Calculated properties

HfSn3O8 (Cmmm, No. 65) was studied in SevenNet-l3i5 (machine-learned potential), where its volume per atom equals 11.2 Å³/atom.
ordered Sn0.5Ge0.5 (P63mc, No. 186) ((11-20)-plane biaxial strain: +1.2%) was studied in DFT (PBE), where its volume per atom equals 30.5 Å³/atom.
A sheet of WSeS was studied in GFN1-xTB (tight binding), where its CBM effective mass equals 0.43 m_0.
Within DFT (PBEsol), ordered Sn0.5Si0.5O2 (P21, No. 4) ((001)-plane biaxial strain: +3%) is found to have a longest Si–X distance (X = first-shell neighbor) of 1.641 angstrom and a lattice strain Δd/d0 of the (001) planes of -1.658 %.
In the lab, MgSe (Fm-3m) shows a bulk modulus of 62.8 GPa (powder, energy-dispersive X-ray diffraction under pressure). Within PET-OMat-S (machine-learned potential), magnesium selenide (F-43m, No. 216) (lattice parameters set to MgS values) is found to have a bulk elastic modulus of 82 GPa.
Sc2LuAlO6 (P-6m2, No. 187) (at a pressure of 1.5 GPa) was studied in DFT (PBEsol), where its mh* (harmonic average over directions) equals 1.181 m_0.
Within DFT (PBE), B3N2P (Imm2) (+1.5% shear strain between [001] and [100]) is found to have an energy relative to the unstrained structure of 1.457 meV per atom and a shear stress of 4.003 GPa.
Within DFT (PBEsol), RuCu2 (Fm-3m, No. 225) (remark: doubtful) is found to have a D(E) averaged from about 0.2 eV below to about 0.2 eV above EF of 0.651 states/eV per atom and an electron spin polarization in an energy window around EF of -34.71 %.